Calculations on Ga2TiZn (P4/mmm) with PET-MAD-S 1.6 (machine-learned potential) yield an average volume per atom of 14.9 Å3/atom.
In experiments on TaSe2 (P63/mmc), the volume is 21.58 Å³/atom (diffraction). With rev-vdW-DF2, we obtain for 2H-TaSe2 (P63/mmc) an average volume per atom of 22.5 Å3/atom.
Experimentally, Sb (R-3m) has a volume of 29.96 Å³/atom (4 K, diffraction). Calculations on antimony (Sb) (I4/mmm) with vdW-DF3-opt2 yield an average volume per atom of 27.6 Å3/atom.
Calculations on NbW3C4 (Amm2) with r²SCAN yield an average volume per atom of 10.7 Å3/atom.
Calculations on Al2Fe2La2C (C2/m) (-0.8% (001) biaxial strain) with HSE06 yield an average volume per atom of 18.8 Å3/atom.
With N12, we obtain for AlScYN3 (P3m1) (uniaxial strain ε = +0.8% along [1-100]) an average volume per atom of 11.1 Å3/atom.
Calculations on PtIr2Ti3 (P4/mmm) (+2.4% (001) biaxial strain) with HSE06 yield an average volume per atom of 15.3 Å3/atom.
Calculations on Ti2ZrMg3N6 (C2/m) with BLYP yield an average volume per atom of 10.8 Å3/atom.
Calculations on TlO3Br (R3m) with r²SCAN yield an average volume per atom of 17.8 Å3/atom.
Calculations on IrAsTe (Pmn21) (+2% biaxial strain in the (100) plane) with rSCAN yield an average volume per atom of 21.3 Å3/atom.
Calculations on Zn2CdS3 (I-4m2) (+2.25% (001) biaxial strain) with PBEsol yield an average volume per atom of 21.2 Å3/atom.
Calculations on Y2Ag2Te (P-6m2) with MACE-MPA-0 (machine-learned potential) yield an average volume per atom of 26.9 Å3/atom.